| crystal | symmetry | system | functional | remark | result | lab value |
|---|---|---|---|---|---|---|
| rhombohedral MoZn3Ga3 | R-3m | - | WC | - | density of states within about 0.2 eV of the Fermi level 0.434 states/eV per atom | - |
| tetragonal LiYSe2 | I41/amd | - | r²SCAN+D3(BJ)-ATM | - | volume 23 Å³/atom | - |
| TiCoNiAl | Pmmm | - | GGA-PBEsol | - | volume 12 Å³/atom | - |
| TaNb5Cd3Ag | Amm2 | - | GGA-PBEsol | - | density of states within about 0.4 eV of the Fermi level 0.641 states/eV per atom; shear modulus (Hill average) 52.54 GPa; Young's modulus (Hill average) 139.1 GPa; highest zone-centre vibration of the computed cell 228.8 cm⁻¹; energy of mixing from Ta6Cd3Ag and Nb6Cd3Ag in the Amm2 structure -2.062 meV/atom; Poisson's ratio (Hill average) 0.324 | - |
| orthorhombic In5NP3As | Imm2 | -1% uniaxial strain parallel to [100] | HISS+SOC | - | theoretical band gap 0.8 eV | - |
| cubic TaIrCo4 | F-43m | - | HSE06 hybrid DFT | - | volume 13 Å³/atom | - |
| tetragonal LaZnAl2Si | I4mm | - | r2SCAN meta-GGA | - | formation energy -0.5 eV/atom | - |
| Cr2CSn | P63/mmc | - | r2SCAN meta-GGA | doubtful: the run may have ended in a false, metastable or unconverged electronic or spin state | density of states within about 0.2 eV of the Fermi level 0.566 states/eV per atom; spin polarisation near the Fermi level 11.41 %; largest spin moment on one atom 1.431 μB | - |
| tetragonal Ti2ZrZn3 | P4/mmm | constrained to the Ti2NbZn3 lattice | r2SCAN meta-GGA | - | resistivity from phonons at 300 K (along c) 36.43 μΩ cm; electron-phonon coupling constant λ 0.475; electrons' mean free path at 300 K 4.877 nm | - |
| tetragonal CaCu2GaAl | I-4m2 | - | HSE06 hybrid DFT | - | formation energy -0.3 eV/atom | - |
| tetragonal Sc2ZrIn | P4/mmm | -2% isotropic strain within the (001) plane | mBEEF | - | density of states within about 0.2 eV of the Fermi level 0.886 states/eV per atom; mean Fermi velocity 2.908 10⁵ m/s; mean in-plane stress, positive in tension -1.805 GPa | - |
| cubic CaCd3 | Pm-3m | - | MS1 | - | volume 25 Å³/atom | - |
| tetragonal Mg2Zr2Al | I4/mmm | - | MACE-MPA-0 (machine-learned potential) | - | bulk modulus 66 GPa | - |
| tetragonal ZnY2ScN | P4/mmm | - | TM | - | volume 20 Å³/atom | - |
| tetragonal ScZrInGa | P4mm | - | TPSS | doubtful | mean Fermi velocity 2.492 10⁵ m/s | - |
| CsAlC2O6 | R-3 | - | GGA-PBEsol | - | static dielectric constant 6 | - |
| trigonal LiHf2N3 | P-3m1 | - | r2SCAN meta-GGA | - | theoretical band gap 2.3 eV | - |
| orthorhombic Sc2ZnSb | Amm2 | - | HISS+SOC | - | theoretical band gap 0.0 eV | - |
| tetragonal Cs2TiBr5I | I4mm | - | HSE06 hybrid DFT | - | volume 38 Å³/atom | - |
| trigonal ZrTi4MoN6 | P3m1 | - | HSE06 hybrid DFT | - | volume 10 Å³/atom | - |
| double perovskite Ca3WO6 | - | shear strain of +0.75% between the [100] and [010] directions | GGA-PBEsol | - | energy relative to the unstrained cell 0.155 meV/atom; shear stress 0.523 GPa | - |
| α-Mg2C3 | - | - | PET-OMat-S (machine-learned potential) | - | formation energy 0.1 eV/atom | formation enthalpy = 79.5 kJ/mol, or 0.1648 eV/atom (quoted from the NIST-JANAF tables) |
| monoclinic K3NaN4F2 | Cm | - | r2SCAN meta-GGA | - | formation energy -1.2 eV/atom | - |
| orthorhombic AlBP2 | Pmn21 | +1.6% uniaxial strain parallel to [001] | M11 | - | theoretical band gap 5.5 eV | - |
| β-GaS | P63/mmc | - | HSE06+D3 | - | theoretical band gap 2.5 eV | band gap = 2.55 eV (derivative of transmittance and reflectance spectra) |
| orthorhombic Rb2Pd3Se4 | Fmmm | - | AM05 | - | formation energy -0.7 eV/atom | - |
| rhombohedral TeO3 | R-3c | -1.5% isotropic strain within the (11-20) plane | MACE-MPA-0 (machine-learned potential) | - | volume 12 Å³/atom | unstrained TeO3 (R-3c): volume = 11.35 Å³/atom (diffraction) |
| monoclinic Cs2Zn2AsP | C2/m | - | HSE06 hybrid DFT | - | mean distance from P to its 3 nearest neighbours 2.387 Å; mean distance from As to its 3 nearest neighbours 2.470 Å | - |
| cubic Hg4SSe3 | P-43m | - | r2SCAN meta-GGA | - | density 7.728 g/cm³; mean distance to the nearest neighbour 2.622 Å; lattice constant a 6.129 Å; mean distance from the Hg site to its 4 nearest neighbours 2.654 Å | - |
| GaAl3N4 | R-3m | -2% biaxial strain in the (0001) plane | r2SCAN meta-GGA | - | strain normal to the (0001) plane 0.402 % | - |
| trigonal SiGe | P-3m1 | +0.75% isotropic strain within the (0001) plane | PET-OMat-S (machine-learned potential) | - | volume 22 Å³/atom | - |
| orthorhombic IrGa2 | Immm | - | r2SCAN meta-GGA | - | density of states within about 0.4 eV of the Fermi level 0.395 states/eV per atom; highest zone-centre vibration of the computed cell 214.7 cm⁻¹ | - |